First-principles data

Sc2SeS (P63/mmc) (spin-orbit: if heavy) was studied in phonons alone in r²SCAN, at 300 K, where its ρ_ph(300 K) from r2SCAN with any SOC correction equals 43.00 μΩ·cm and its electron mean free path λ at 300 K (r2SCAN, with any SOC correction) equals 7.8 nm.

Within r²SCAN, quasi-harmonic to first order, zircon-type VLuO4 is found to have a r²SCAN orientation-averaged coefficient of linear thermal expansion at 300 K of 3.8 ppm/K, a r2SCAN average linear TEC in the range 300–1000 K of 4.7 ppm/K, an average Grüneisen parameter at 300 K (r2SCAN) of 0.69 and a constant-volume thermal pressure coefficient at 300 K from the r2SCAN functional of 1.65 MPa/K. When it is measured, the linear thermal expansion coefficient is 6.34 10⁻⁶/K (zircon, 298 to 1273 K, average over axes, high-temperature XRD).

Within DFT (r2SCAN), Co2FeSc(111) surface (Fm-3m) is found to have an E_surf of 2.2 J/m2.

Within DFT (r2SCAN), LaSiSb(041) surface (Cmcm) is found to have a workfunction of 4.3 eV.

Within hybrid DFT (HSE06), NdAlB2O6 (R-3) (remark: 4f levels left out) is found to have a computed band gap of 6.9 eV.

Within DFT (r2SCAN), Sc2Pt3Si2 (Pbam) is found to have an average volume per atom of 16 Å3/atom. Experiment gives it a volume of 15.87 Å³/atom (298 K, diffraction).

BaZnP2Se6 (P312) was studied in hybrid DFT (HSE06), where its HSE06 Raman shift of the most intense line equals 219 cm⁻¹, its Raman scattering efficiency of the strongest peak above 50 cm⁻¹ (HSE06) equals 3048.8 10⁻⁹ per cm and steradian, its HSE06-calculated total Raman efficiency S_tot for shifts above 50 cm⁻¹ without LO lines equals 6673.4 10⁻⁹ per cm and steradian, its area of the most intense Raman band as a percentage of the total spectral area (HSE06) equals 46 % and its highest Γ-point phonon frequency without LO–TO splitting (HSE06) equals 471 cm⁻¹.

Within DFT (r2SCAN), Ga5Zn5SbAs4S5 (Pmm2) is found to have an E_f of -0.7 eV atom⁻¹.

Within r²SCAN+rVV10, Sn2AsTe(21-34) surface (R-3m) is found to have an E_surf of 0.5 J/m2.

Within DFT (r2SCAN), GaNi4Ge3 (Pmc2_1) is found to have an incompressibility of 150 GPa.

Cs2NaSbF6 (Fm-3m) was studied in r²SCAN, calibrated, where its ¹²¹Sb isomer shift equals -12.46 mm/s.

Hf4N3Se2 (R-3m) was studied in DFT (r2SCAN), where its incompressibility equals 163 GPa.

Within DFT (r2SCAN), Bi3SmO6 (R3) is found to have an average volume per atom of 16 Å3/atom.

Within HSE06 with spin-orbit coupling, N3H12Pb3BiTe4F4 (R3m) is found to have a HSE06+SOC band gap of 0.20 eV, a valence-band-edge spin splitting calculated with HSE06 of 129 meV, a HSE06 spin splitting at the conduction band minimum of 522 meV, a linear spin-splitting coefficient at the conduction band minimum (HSE06) of 3.96 eV Å, a relative weight of the Rashba component in the HSE06 conduction-band-edge spin texture of 100 % and a proportion of conduction band edge spin polarization along one axis, HSE06 hybrid functional of 50 %.

Within r²SCAN+rVV10, TiRu2Ge (P4/mmm) is found to have an average volume per atom of 14 Å3/atom.

Within DFT (r2SCAN), CePbN (P4/nmm) is found to have an average volume per atom of 23 Å3/atom.

Hf3GaInN3SeBr (P-3) (wavelength: 633, thickness: 10) was studied in r²SCAN+rVV10, for the best-conducting or the mean polarisation, where its lowest plasmon energy (best-conducting or mean polarization) equals 2.57 eV.

ZnPd6Rh4Si5 (Pm) was studied in DFT (r2SCAN), where its magnetic moment equals 0.0 μB per atom.

Pd5Tl2Se6 (P4_2/mnm) was studied in DFT (r2SCAN), where its E_f equals -0.4 eV atom⁻¹.

Cr2Y2O7 (I4_1/a) was studied in r²SCAN+U, where its modulus of rigidity equals 99 GPa and its Young's modulus of elasticity equals 257 GPa.

Within r²SCAN+D4, Ge2SiAs (R-3m) is found to have an E_f of 0.0 eV atom⁻¹.

NbTi2Te6 (P-31m) was studied in r²SCAN+rVV10, where its magnetic moment equals 0.0 μB per atom.

Within DFT (r2SCAN), RhLi2 (P6_3/mmc) is found to have an E_f of -0.1 eV atom⁻¹.

Ni2SiO4 (Pnma) was studied in r²SCAN+U, where its magnetic moment equals 0.0 μB per atom.